[GGA-PBEsol] Ta₂Mo₈AlNi (space group P1̄): bulk modulus = 236 GPa
[PET-OMat-S+D3(BJ) (machine-learned potential)] CCl2Se4 (space group Pna21): bulk modulus = 12 GPa
[SevenNet-0 (machine-learned potential)] TaCo₈ (space group I4/mmm): bulk modulus = 186 GPa
[HSE] Cs₂MnBr₄ (space group I4/mmm) (remark: not the ground state): bulk modulus = 15 GPa
[MACE-MPA-0 (machine-learned potential)] AlTe (space group Fm3̄m), keeping the InTe lattice: bulk modulus = 24 GPa
[MACE-MPA-0 (machine-learned potential)] Hf2ZnNi3Al2 (space group P3m1): bulk modulus = 146 GPa
[r2SCAN+rVV10] SnSe (space group R3̄m): bulk modulus = 28 GPa [observed: SnSe (Pnma): bulk modulus 31 GPa (isothermal)]
[GGA-PBEsol] MgZn₃Se₄ (space group P4̄3m): bulk modulus = 60 GPa
[PET-OMat-S (machine-learned potential)] Mn₄Co₂PbSi (space group P4̄m2) (remark: doubtful: it relaxed to a cell whose proportions differ from the given one's by over 8%): bulk modulus = 87 GPa
[GGA-PBEsol] BaNbP₂ (space group R3̄m): bulk modulus = 90 GPa
[GGA-PBEsol] Lu₃Pb₇ (space group Cmmm): bulk modulus = 58 GPa
[PET-OMAD-S (machine-learned potential)] BaAg₂GeS₄ (space group I222): bulk modulus = 44 GPa
[MACE-MPA-0 (machine-learned potential)] HfTi₂B₄ (space group Immm): bulk modulus = 227 GPa
[r²SCAN] HfZr₇C₄O (space group R3m): bulk modulus = 157 GPa
[SevenNet-l3i5 (machine-learned potential)] Ga₃As₂Se (space group P3̄m1): bulk modulus = 61 GPa
[GGA-PBEsol] MgZrRuRh (space group P4̄3m): bulk modulus = 157 GPa
[MACE-MPA-0 (machine-learned potential)] Sr₂TiPtO₆ (space group P4/mbm): bulk modulus = 159 GPa
[GGA-PBEsol] MnPt₄Cd₃ (space group Pmmm): bulk modulus = 173 GPa
[SevenNet-l3i5 (machine-learned potential)] In₄MnPd₅ (space group P4/mmm), keeping the Mg₄MnPd₅ lattice: bulk modulus = 170 GPa
[r²SCAN] AuGeSb (space group F-43m): bulk modulus = 86 GPa
[GFN1-xTB (tight binding)] InAl₂P₃ (space group Imm2): bulk modulus = 69 GPa
[PET-OMAD-S (machine-learned potential)] In₄SSe₅ (space group C2/m): bulk modulus = 41 GPa
[HSE] Cu7Tl (space group Fm-3m): bulk modulus = 111 GPa
[PET-MAD-S 1.6 (machine-learned potential)] CaIn2Sb (space group P4/mmm), on the lattice of CaIn2Bi: bulk modulus = 34 GPa